Computed values

Compound  Symmetry  Functional  Remark  Volume [Å^3/atom]  measured
BaRh2Zn  R3m  PET-OMat-S (machine-learned potential)  -  24  -
orthorhombic W$_{3}$NbTa$_{3}$  Amm2  DFT-PBEsol  doubtful: it relaxed to a cell whose proportions differ from the given one's by over 8%  17  -
monoclinic HgRbSbSe$_{3}$  P2$_{1}$/c  DFT-r2SCAN  -  32  volume = 30.79 Å³/atom (diffraction)
NiPSe3  R-3  r2SCAN+D3(BJ)  not the ground state  21  -
Sc3As2S  P-3m1  DFT-PBEsol  -  19  -
Ca2Ag  I4/mmm  DFT-r2SCAN  -  31  -
hexagonal Pb$_{6}$SeS$_{5}$  P$\bar{6}$2m  MACE-MPA-0 (machine-learned potential)  -  28  -
monoclinic Cu$_{2}$Na$_{2}$Rb$_{2}$SbP  Pm  DFT-HSE06  -  27  -
rhombohedral AgSb$_{3}$  R$\bar{3}$m  PET-OMAD-S (machine-learned potential)  -  25  -
YSc3BiTe3  Amm2  DFT-r2SCAN  -  27  -
monoclinic Al$_{8}$P$_{5}$Bi$_{2}$As  Pm  DFT-PBEsol  -  23  -
orthorhombic MoNb$_{2}$Ge$_{6}$  C222  PET-OMat-S (machine-learned potential)  -  16  -
monoclinic AuV$_{5}$  P2/m  DFT-r2SCAN  -  14  -
triclinic Sn$_{2}$Rb$_{2}$KCl$_{8}$  P$\bar{1}$  DFT-PBEsol  -  40  -
triclinic Nb$_{2}$Ta$_{2}$AsP$_{7}$  P1  HISS  -  16  -
MgRh3In2  P4/mmm  DFT-PBEsol  -  16  -
monoclinic Ca$_{4}$H$_{3}$F$_{5}$  Pm  DFT-HSE06  -  12  -
tetragonal LaBa$_{3}$O$_{4}$  I4/mmm  r2SCAN+D4  -  20  -
rhombohedral BST 50/50 (BaSrTi$_{2}$O$_{6}$)  R3m  rigid-ion Morse (force field)  doubtful  12  -
Sc6SbSe5  C2/m  PET-OMat-S (machine-learned potential)  -  21  -
tetragonal NiLi$_{2}$KO$_{2}$  I4/mmm  HISS  -  13  -
monoclinic ThCsS$_{2}$F  P2$_{1}$/m  SOGGA  -  30  -
cubic GaV$_{4}$S$_{8}$  -  DFT-PBEsol  -  17  volume = 17.34 Å³/atom (diffraction)
rhombohedral LuLiTe$_{2}$  R$\bar{3}$m  DFT-PBEsol  -  27  -